Calculated properties

Crystal	Symmetry	System	measured	Method	Result
ordered Sn$_{0.5}$Ge$_{0.5}$	Fmmm, orthorhombic	-	-	DFT (PBE)	a 5.469 angstrom; unit-cell parameter b 6.108 angstrom; unit-cell edge length c 11.54 angstrom; calculated density 6.594 g/cm³; mean NN distance 2.732 angstrom; shortest nearest-neighbor distance 2.604 angstrom
LaRu$_{3}$Si$_{2}$	P6/mmm, hexagonal	point defect Ga$_{Si}$, Ga doping level: 16.7%	-	DFT (PBE)	a 5.734 angstrom; unit-cell edge length c 3.584 angstrom; average of the 6 shortest interatomic distances from the doping site 2.598 angstrom; atomic volume change ΔΩ/Ω$_{0}$ 0.922 %
ilmenite nickel(II) titanate	-	-	a = 5.031, c = 13.788 Å (ilmenite, 298 K), density = 5 g/cm³ (hexagonal, 298 K)	DFT (PBE)	a 5.066 angstrom; unit-cell edge length c 13.82 angstrom; calculated density 5.013 g/cm³; mean NN distance 1.918 angstrom; shortest nearest-neighbor distance 1.884 angstrom
NaGe$_{3}$P$_{3}$	Pmc2$_{1}$, orthorhombic	-	a = 3.628, b = 8.407, c = 10.332 Å (93 K, diffraction, on the paper's own axes)	DFT (PBE)	a 3.666 angstrom; unit-cell parameter b 8.501 angstrom; unit-cell edge length c 10.54 angstrom
Sn$_{3}$S$_{4}$Se$_{2}$	P-3m1, trigonal	point defect P$_{Se}$, sublattice concentration 1/8	-	PBE+D3(BJ)	a 3.705 angstrom; unit-cell edge length c 17.85 angstrom; average of the 3 shortest interatomic distances from the doping site 2.633 angstrom; atomic volume change ΔΩ/Ω$_{0}$ -0.481 %
ordered Ge$_{0.125}$Si$_{0.875}$	R3m, rhombohedral	-	-	DFT (PBE)	a 3.892 angstrom; unit-cell edge length c 38.06 angstrom
MoS2	-	Fe substituting for Mo in a sheet, 1 in 12	-	DFT (PBEsol)	a 3.136 angstrom; geometric thickness (center to center of the outermost atoms) 3.134 angstrom; average of the 6 shortest interatomic distances from the doping site 2.267 angstrom; relative variation of the area per atom -0.326 %
ZrSSe	C2/m, monoclinic	point defect N$_{S}$, N doping level: 12.5%	-	PBE+D3(BJ)	a 13.28 angstrom; unit-cell parameter b 3.666 angstrom; unit-cell edge length c 6.353 angstrom; average of the 3 shortest interatomic distances from the doping site 2.064 angstrom; atomic volume change ΔΩ/Ω$_{0}$ -1.934 %
L12 Au3Ag	Pm-3m	-	-	DFT (r2SCAN)	a 4.120 angstrom
HfTiO4	I-4m2	-	HfTiO4 (Pbcn): density = 7.21 g/cm³	DFT (PBE)	a 3.911 angstrom; unit-cell edge length c 10.15 angstrom; calculated density 6.213 g/cm³; mean NN distance 1.997 angstrom; mean separation ⟨d⟩ between titanium and its 6 closest neighbors 1.992 angstrom
ilmenite potassium metaantimonate	-	-	a = 5.361, c = 18.211 Å (diffraction)	DFT (PBE)	a 5.480 angstrom; unit-cell edge length c 18.59 angstrom; calculated density 4.304 g/cm³; mean NN distance 2.146 angstrom; shortest nearest-neighbor distance 2.029 angstrom
demicheleite-(Br) (bismuth sulfobromide)	Pnma, orthorhombic	point defect Te$_{Br}$, Te doping level: 25%	-	PBE+D3(BJ)	a 8.271 angstrom; unit-cell parameter b 4.024 angstrom; unit-cell edge length c 9.717 angstrom; average of the 2 shortest interatomic distances from the doping site 3.159 angstrom; atomic volume change ΔΩ/Ω$_{0}$ 0.621 %